Task: estimate the r2SCAN+rVV10 result for YCuS2 [Pnma].
Answer: mean atomic volume 20.5 A^3/atom
As measured, it has a volume of 21.06 Å³/atom (diffraction).

Task: estimate the r²SCAN result for Tc2OsZn [Fm-3m, No. 225] (remark: the magnetic order is undecided).
Answer: maximum local moment m_max 0.35 μB, net magnetization 0.00 T, magnitude of the spin polarization at the Fermi level 0.0 % and FM stabilisation energy against the most favourable competing order -4 meV per magnetic atom

Q: What does r2SCAN, for one domain at 0 K give for KLiBeH4 [P6_3, No. 173]?
A: The absolute value of the piezoelectric charge constant d_33 along the c axis is 3.9 pC/N.

Task: estimate the r2SCAN+rVV10, from the Fermi surface result for KZn2As2 [P-3m1, No. 164].
Answer: mean plasma energy ħω_p 3.10 eV

Task: estimate the HSE06 result for NaTi2N3 [Cmcm, No. 63].
Answer: calculated energy gap 0.82 eV

Q: What does HSE06+D3 give for Sc2Se2BrCl [Pmm2]?
A: The enthalpy of formation is -2.05 eV per atom.

Task: estimate the r2SCAN+rVV10 with independent particles and HSE06's gap, at 589 nm result for CsBr4Cl [P2_1/m, No. 11].
Answer: optical birefringence at λ = 589 nm (provided ħω is below the direct bandgap) 0.915 and real part of the refractive index at 589 nm (provided the direct gap exceeds the photon energy) 2.25

Task: estimate the r²SCAN result for CaZn4O5 [I-4, No. 82].
Answer: enthalpy of formation -1.90 eV per atom

Task: estimate the r2SCAN+rVV10, averaged at 300 K result for AsTeI [P3m1, No. 156].
Answer: average effective mass of holes 0.60 m0

Task: estimate the AMSET (r2SCAN's bands fitted to HSE06's, with spin-orbit coupling) result for RbAuS [Cmcm] (temperature: 300, bands: hse06, carriers: holes, doping: 19).
Answer: AMSET-calculated p-type mobility at room temperature along the axis with the second-highest mobility 3 cm2/V·s, fraction of hole scattering due to polar phonons in the pure crystal at room temperature 99 %, hole drift mobility μ computed using AMSET at a carrier density of 10¹⁹ cm⁻³ and 300 K 9 cm2/V·s, hole conductivity σ_p from AMSET (10¹⁹ holes/cm³, 300 K) 14 S/cm and p-type Seebeck coefficient S (10¹⁹ cm⁻³, 300 K, AMSET) 339 uV/K

Task: estimate the r2SCAN+rVV10 result for MgPdSe [F-43m, No. 216].
Answer: total magnetic moment per atom 0.00 μB/atom

Q: What does r²SCAN give for Ti6IrSb [Pm-3, No. 200]?
A: The total magnetic moment per atom is 0.00 μB/atom.